Simulation summary

CsCl-type RuHf / SCAN / electronic density of states near the Fermi level (within about 0.2 eV): 0.187 states/eV per atom / average electron speed at the Fermi level: 7.961 10⁵ m/s
beryllium (Be) (P6₃/mmc, hexagonal), uniaxial strain ε = +2.4% along [0001] / optB88-vdW / electronic density of states near the Fermi level (within about 0.2 eV): 0.056 states/eV per atom / ħω_p (directional average): 5.244 eV / unscreened plasma energy in the basal plane: 5.591 eV / Drude plasma energy ħω_p along the c axis: 4.470 eV / direction-averaged resistivity scaling figure of merit (ρ0λ): 22.29 10⁻¹⁶ Ω m² / ρλ figure of merit for basal-plane transport: 20.17 10⁻¹⁶ Ω m²
chromium metal (Cr) (Im3̄m, cubic) / DFT (PBE) / electronic density of states near the Fermi level (within about 0.2 eV): 0.701 states/eV per atom / average electron speed at the Fermi level: 5.163 10⁵ m/s / isotropic shear modulus μ (Hill approximation): 125.3 GPa / Young's modulus (Voigt–Reuss–Hill average): 323.8 GPa / elastic tensor component C11: 492.3 GPa / elastic tensor component C12: 142.3 GPa; vs expt.: shear modulus 115 GPa (293 K, isotropic aggregate), Young's modulus 290 GPa (bcc), C11 350 GPa (single crystal, 300 K), C12 68 GPa (bcc, single crystal, 300 K, adiabatic)
HfZrW2N4 (I-4m2) / DFT (PBE) / electronic density of states near the Fermi level (within about 0.2 eV): 0.512 states/eV per atom
zinc-blende SnGe / r2SCAN+SOC (remark: doubtful) / electronic density of states near the Fermi level (within about 0.2 eV): 0.016 states/eV per atom
potassium metal (K) (Fm3̄m, cubic) / RPBE / electronic density of states near the Fermi level (within about 0.2 eV): 0.756 states/eV per atom / average electron speed at the Fermi level: 8.098 10⁵ m/s / ħω_p (directional average): 4.217 eV / direction-averaged resistivity scaling figure of merit (ρ0λ): 21.84 10⁻¹⁶ Ω m²; vs expt.: K (Im-3m): plasma energy 3.84 eV (300 K, extrapolated from infrared, Drude fit from infrared)
VPd2 (Immm) / DFT-LDA / electronic density of states near the Fermi level (within about 0.2 eV): 0.800 states/eV per atom / average electron speed at the Fermi level: 4.142 10⁵ m/s
Zr₃Sn (Pm3̄n, cubic), cell parameters taken from Nb₃Sn / DFT (PBE) / electronic density of states near the Fermi level (within about 0.2 eV): 1.219 states/eV per atom
delta′-NbN (P63/mmc), -1% biaxial strain in the (0001) plane / DFT (PBE) / electronic density of states near the Fermi level (within about 0.2 eV): 0.189 states/eV per atom / average electron speed at the Fermi level: 4.628 10⁵ m/s / E_strain: 4.825 meV atom⁻¹ / average in-plane stress (σxx + σyy)/2 (tensile > 0): -7.364 GPa
vanadium aluminum carbide MAX phase (P6₃/mmc, hexagonal) / DFT (PBE) / electronic density of states near the Fermi level (within about 0.2 eV): 0.572 states/eV per atom
TaZr₂C₂N (P3m1, trigonal), cell parameters taken from HfZr₂C₂N / DFT-LDA / electronic density of states near the Fermi level (within about 0.2 eV): 0.306 states/eV per atom
alpha-diplatinum silicide, (001) in-plane biaxial strain of -1.5% / DFT (PBEsol) / electronic density of states near the Fermi level (within about 0.2 eV): 0.236 states/eV per atom / average electron speed at the Fermi level: 11.15 10⁵ m/s / ħω_p (directional average): 7.439 eV / unscreened plasma energy in the basal plane: 6.271 eV / Drude plasma energy ħω_p along the c axis: 9.346 eV / direction-averaged resistivity scaling figure of merit (ρ0λ): 10.69 10⁻¹⁶ Ω m²